Cu5W (R-3c) / LDA / ΔEf: 0.34 eV per atom
InTe (P63/mmc) / LDA (remark: doubtful: it includes the strain energy of another functional's geometry) / ΔEf: -0.27 eV per atom; vs observed: InTe (I4/mcm): formation enthalpy = -71.2 kJ/mol (298.15 K, direct synthesis in a calorimetric bomb)
Li2MgTl (Fm-3m) / SCAN / ΔEf: -0.34 eV per atom
Si3Ge2 (R-3m) / optB88-vdW / ΔEf: 0.61 eV per atom